Bulk modulus: calculated and measured

### Ti2AlC MAX phase
| source | value | notes |
|---|---|---|
| GGA-PBEsol | 146 GPa | calculated |
| r²SCAN | 147 GPa | calculated |
| LDA | 153 GPa | calculated |
| PBE0 | 153 GPa | calculated |
| HSE | 152 GPa | calculated |
| expt. | 139.6 GPa | polycrystal, 298 K, resonant ultrasound spectroscopy |
| expt. | 144 GPa | polycrystal, ultrasonic speeds of sound |

### LiOH (P4/nmm)
| source | value | notes |
|---|---|---|
| r2SCAN+D4 | 24 GPa | calculated |
| MACE-MPA-0+D3(BJ) (machine-learned potential) | 31.31 GPa | calculated |
| r²SCAN | 22 GPa | calculated |
| r2SCAN+rVV10 | 26 GPa | calculated |
| PBE+D3(BJ) | 26.15 GPa | calculated |
| expt. | 11.4 GPa | neutron powder diffraction |

### perovskite CaIrO3
| source | value | notes |
|---|---|---|
| r²SCAN | 194 GPa | calculated |
| expt. | 198 GPa | single crystal, single-crystal compression to 8 GPa |

### NdGaO3 (Pnma)
| source | value | notes |
|---|---|---|
| r²SCAN | 187 GPa | calculated |
| expt. | 177 GPa | isothermal equation of state from diffraction to 8.1 GPa |

### Bi2SnTe4 (R-3m)
| source | value | notes |
|---|---|---|
| r2SCAN+rVV10 | 32 GPa | calculated |
| expt. | 35 GPa | synchrotron powder XRD in a diamond anvil cell |

### α-BiB3O6
| source | value | notes |
|---|---|---|
| GGA-PBEsol | 44.96 GPa | calculated |
| LDA | 48.3 GPa | calculated |
| MS2 | 49.9 GPa | calculated |
| HSE | 52.5 GPa | calculated |
| r2SCAN+rVV10, Reuss's bound, as under hydrostatic pressure | 30.1 GPa | calculated |
| expt. | 38 GPa | high-pressure powder XRD |

### NiAs-type CrTe
| source | value | notes |
|---|---|---|
| r²SCAN | 65 GPa | calculated |
| expt. | 45.2 GPa | - |

### otavite (CdCO3) (R-3c)
| source | value | notes |
|---|---|---|
| PBE0 | 101 GPa | calculated |
| LDA | 118 GPa | calculated |
| GGA-PBE | 89.31 GPa | calculated |
| GGA-PBEsol | 103.2 GPa | calculated |
| r²SCAN | 106 GPa | calculated |
| expt. | 98 GPa | powder, 295 K, X-ray P-V data to 7.3 GPa |
| expt. | 97 GPa | calcite structure, powder, 300 K, high-pressure energy-dispersive XRD |

### barite-type RbClO4
| source | value | notes |
|---|---|---|
| r²SCAN | 18.5 GPa | calculated |
| expt. | 17.1 GPa | - |

### Pd3P2S8 (P-3m1)
| source | value | notes |
|---|---|---|
| r2SCAN+rVV10 | 19 GPa | calculated |
| expt. | 17 GPa | powder, synchrotron XRD in a diamond anvil cell |

### 2H-CdI2 (P-3m1)
| source | value | notes |
|---|---|---|
| rVV10 | 20.58 GPa | calculated |
| LDA | 22.15 GPa | calculated |
| r2SCAN+rVV10 | 19 GPa | calculated |
| expt. | 18.04 GPa | CdI2 type, 298 K, isothermal, Hill average of single-crystal elastic constants, Brillouin scattering |

### alpha-CsPbCl3
| source | value | notes |
|---|---|---|
| HSE06+D3 | 25.3 GPa | calculated |
| vdW-DF2 | 22.4 GPa | calculated |
| GGA-PBEsol | 25.15 GPa | calculated |
| GGA-PBE | 21.85 GPa | calculated |
| HSE | 22.8 GPa | calculated |
| expt. | 20.5 GPa | cubic perovskite, 323 K, adiabatic, from single-crystal constants, pulse ultrasonic elastic constants |